Calculations on a film, in (110) orientation, of SeZn (thickness of about 12 Å, with substitution of the outermost Se by O) with PBEsol yield an electron affinity (EA) of 4.78 eV. With HSE06@PBE, we obtain for the (101̄0) WZ InP surface (14.4 Å slab) an electron affinity (EA) of 3.92 eV. Experimentally, InP (zinc blende, F-43m) has an electron affinity of 4.38 eV (300 K). Calculations on the (100) CoNiSi₄ surface (Pmmn) (3.8 Å slab) with LDA yield a vacuum work function of 4.88 eV. Calculations on a neutral vacancy on the niobium sublattice in NbO₄Y (P2₁) (supercell size: 24 atoms) with revPBE yield a calculated largest gap near E_F of 1.849 eV and a calculated occupied-unoccupied gap of 0.820 eV. Measurements on undoped NbO4Y (C2/c) find a band gap of 4.1 eV (powder, absorption edge and luminescence excitation). With PBE, we obtain for the (112̄0) PdRuSi₄ surface (R3̄m) (6.0 Å slab) (remark: doubtful: it includes the strain energy of another functional's geometry) a γ_surf of 1.16 J/m². With r2SCAN, we obtain for Sn substituting for Mo (site 1 of 2) in MoWN2 (P-6m2) (16.7% Sn) a DOS within ~0.4 eV of E_F of 0.466 states/eV per atom. With rev-vdW-DF2, we obtain for a 2D slab of alpha-GeSe (Pnma) (1-layer-thick film) a calculated band gap of 1.13 eV. Measurements on GeSe (Pnma) find a band gap of 1.26 eV (nanostructure, 4 layers, diffuse reflectance). Calculations on a neutral vacancy on the silicon sublattice (site 2 of 5) in Ge₃Si₅ (P1) (32-atom supercell, Ge-rich conditions) with vdW-DF-cx (remark: doubtful: it includes the strain energy of another functional's geometry) yield an E_f of 2.75 eV. With CHGNet 0.3.0 (machine-learned potential), we obtain for C₂GeSi (P4̄m2) a mean atomic volume of 11.3 Å^3/atom. With LDA, we obtain for Hf₃N₅Ti₂ (R3̄m) a DOS within ~0.4 eV of E_F of 0.372 states/eV per atom. Calculations on Sb substituting for P in Na3PSe4 (P-421c) (1 in 4) with PBEsol+D3 (remark: doubtful: it includes the strain energy of another functional's geometry) yield a ΔE_sub of 0.41 eV. With LDA, we obtain for the (110) surface of 3C-SiC (F-43m) (6.2 Å film, hydrogen-capped) (remark: doubtful: it includes the strain energy of another functional's geometry) a surface energy referenced to the bulk and molecular H₂ of -0.182 J/m². With PBE, we obtain for a neutral vacancy on the nickel sublattice in Al₃CoIrNi (P4mm) (supercell size: 24 atoms) a DOS within ~0.4 eV of E_F of 0.374 states/eV per atom, a near-E_F spin polarization of 10.69 %, a net spin magnetic moment per cell of 1.618 Bohr magnetons and a max. atomic spin moment m_s of 0.466 Bohr magnetons. With PBE, we obtain for the (010) CoFe₂Pt surface (Immm) (4.3 Å slab) a vacuum work function of 5.02 eV. Calculations on CoNi₃Si₈ (Pm3̄m) with revPBE yield a DOS within ~0.4 eV of E_F of 0.212 states/eV per atom. Calculations on a neutral vacancy on the zirconium sublattice in cubic Laves phase W₂Zr (24-atom supercell, W-rich conditions) with rev-vdW-DF2 yield an E_f of 6.11 eV.